tetragonal HfNb2Ge2 (P4/mbm, tetragonal); DFT-r2SCAN; volume 17.2 Å³ per atom
triclinic C5H16CdCl2O9P2 (P-1, triclinic); r2SCAN+rVV10; volume 10.2 Å³ per atom [expt.: volume 10.71 Å³/atom (150 K, diffraction)]
orthorhombic HfCoZn2 (Pmmn, orthorhombic); DFT-r2SCAN; volume 14.6 Å³ per atom
C6H16Cl2N2 (P21/c); r2SCAN+rVV10; volume 9.1 Å³ per atom [expt.: volume 9.43 Å³/atom (293 K, diffraction)]